Calculated properties

r2SCAN run on Be2Ge2AsP3 (No. 5) finished: average volume per atom = 18.0 Å3/atom
r²SCAN+rVV10 run on AgIn(Te1−xSx)2 (x = 0.375) (No. 122), random-alloy phase finished: average volume per atom = 29.6 Å3/atom
r²SCAN+rVV10 run on GexPb1−xTe (x = 0.943) (No. 160), random-alloy phase finished: average volume per atom = 27.7 Å3/atom
r2SCAN run on BiTiNbO6 (P1) finished: average volume per atom = 13.4 Å3/atom
r2SCAN run on Ca1.5Bi0.5Ru2O7 (Fd-3m), random alloy finished: average volume per atom = 12.1 Å3/atom
r2SCAN run on C15 YIr2 (Fd-3m) finished: average volume per atom = 17.9 Å3/atom; vs experimental value: volume = 17.58 Å³/atom (diffraction)
r²SCAN+rVV10 run on MnVS4 (C2/m) finished: average volume per atom = 17.9 Å3/atom
r2SCAN run on Cd2EuP2 (No. 164) finished: average volume per atom = 23.1 Å3/atom
r2SCAN run on SnIn2CoO6 (No. 146) finished: average volume per atom = 12.0 Å3/atom
r2SCAN run on La3RhO6 (R-3) finished: average volume per atom = 15.5 Å3/atom
r²SCAN+rVV10 run on MnCsAs (No. 129) finished: average volume per atom = 28.2 Å3/atom
r²SCAN+rVV10 run on GexCd1−xSe (x = 0.95) (No. 62), random-alloy phase finished: average volume per atom = 23.7 Å3/atom
r²SCAN+rVV10 run on GexCr1−xTe (x = 0.633) (No. 160), random-alloy phase finished: average volume per atom = 24.9 Å3/atom
r²SCAN+rVV10 run on β-GeSe2 (No. 14) finished: average volume per atom = 29.4 Å3/atom
r2SCAN run on Cu2Zn0.25Mg0.75SiSe4 (Pmn21), random alloy finished: average volume per atom = 21.8 Å3/atom
r²SCAN+U run on SrxCa1−xV3O7 (x = 0.5) (No. 62), random-alloy phase finished: average volume per atom = 13.3 Å3/atom
r2SCAN run on CoP3 (Im-3) finished: average volume per atom = 14.2 Å3/atom; vs experimental value: volume = 14.33 Å³/atom (diffraction)
r2SCAN run on Au2Y7Te2 (No. 44) finished: average volume per atom = 28.2 Å3/atom
r²SCAN+rVV10 run on CdxGe1−xSe (x = 0.932) (No. 186), random-alloy phase finished: average volume per atom = 28.5 Å3/atom
r²SCAN+rVV10 run on NbRbOBr2Cl2 (No. 5) finished: average volume per atom = 27.0 Å3/atom
r2SCAN run on YbFe2Ge2 (I4/mmm) finished: average volume per atom = 16.6 Å3/atom
r2SCAN run on Rh2CoSe4 (No. 12) finished: average volume per atom = 18.6 Å3/atom
r2SCAN run on Al3RuC3 (No. 166), random-alloy phase finished: average volume per atom = 11.6 Å3/atom
r²SCAN+U run on LaTi0.5Ga0.5O3 (Pnma), random alloy finished: average volume per atom = 12.3 Å3/atom